{"compound": "orthorhombic MoO2", "space_group": "Pbcn", "system": "pressure: 5 GPa", "method": "PBE", "DOS within ~0.4 eV of E_F [states/eV per atom]": 0.379, "enthalpy difference with respect to the rutile structure [meV per atom]": -156.2}
{"compound": "rutile HfO2", "system": "biaxial ε_∥ = +2%, (001) plane", "method": "PBE", "calculated smallest direct gap [eV]": 3.778, "experiment": "unstrained HfO2 (phase not stated): smallest direct gap 5.9 eV"}
{"compound": "InFeO3", "space_group": "R3c", "system": "spins alternating (0001) planes", "method": "PBE+U", "net spin moment [μB/atom]": 0.0}
{"compound": "rhombohedral ordered Ge0.125Si0.875", "space_group": "R3m", "system": "biaxial ε_∥ = +0.8%, (0001) plane", "method": "Tersoff (force field)", "E(ε) − E(0) [meV per atom]": 1.794, "average in-plane stress (tensile positive) [GPa]": 1.697}
{"compound": "monoclinic Mo2N6NbZr3", "space_group": "Cm", "system": "biaxial ε_∥ = +1%, (010) plane", "method": "r²SCAN+rVV10", "DOS within ~0.4 eV of E_F [states/eV per atom]": 0.244}
{"compound": "monoclinic ordered Ge0.375Si0.625", "space_group": "Cm", "system": "+1.5% uniaxial deformation along [100]", "method": "PET-OMat-S (machine-learned potential)", "V/N [Å^3/atom]": 22}
{"compound": "monoclinic O8Ru3Ti", "space_group": "C2/m", "system": "-1% uniaxial deformation along [001]", "method": "optB88-vdW", "calculated band gap E_g [eV]": 0.0}
{"compound": "TaMoCo6", "space_group": "P4/mmm", "method": "PBE", "V/N [Å^3/atom]": 12}
{"compound": "triclinic CuF12FeRh2", "space_group": "P-1", "method": "PBE", "lattice parameter a [angstrom]": 5.118, "unit-cell parameter b [angstrom]": 5.426, "unit cell dimension c [angstrom]": 8.849, "density [g/cm^3]": 4.455, "mean nearest-neighbour (NN) spacing [angstrom]": 1.956}
{"compound": "tetragonal ordered RbIn0.5Ga0.5Se2", "space_group": "I-42m", "method": "AM05", "G_VRH [GPa]": 12.07, "Hill Young's modulus E_H [GPa]": 30.18, "c11 [GPa]": 34.19, "c12 [GPa]": 10.21, "c13 [GPa]": 6.62}
{"compound": "trigonal ordered In0.25Ga0.625Al0.125N", "space_group": "P3m1", "system": "biaxial ε_∥ = +0.8%, (0001) plane", "method": "GFN1-xTB (tight binding)", "E(ε) − E(0) [meV per atom]": 1.001, "average in-plane stress (tensile positive) [GPa]": 1.417}
{"compound": "Cd3CuO4", "space_group": "C2/m", "method": "MACE-MPA-0 (machine-learned potential)", "ΔH_f [eV/atom]": -0.9}
{"compound": "tetragonal BiGeInS4", "space_group": "I-4m2", "method": "PET-OMat-S (machine-learned potential)", "remark": "without LO-TO splitting", "highest Γ-point phonon frequency [cm-1]": 240}
{"compound": "monoclinic CaFeO6Si2", "space_group": "C2/c", "method": "PBE+U", "V/N [Å^3/atom]": 12, "experiment": "volume 11.25 Å³/atom (diffraction)"}
{"compound": "cubic FePd2Pt", "space_group": "F-43m", "method": "EAM (force field)", "lowest zone-centre optic mode frequency (negative when imaginary) [cm-1]": 125.2}
{"compound": "chalcopyrite MgN2Si", "method": "HSE06", "calculated band gap E_g [eV]": 4.7, "experiment": "MgN2Si (wurtzite-type superstructure, orthorhombic, Pna21): band gap 5.6 eV (powder, X-ray absorption and emission spectroscopy)"}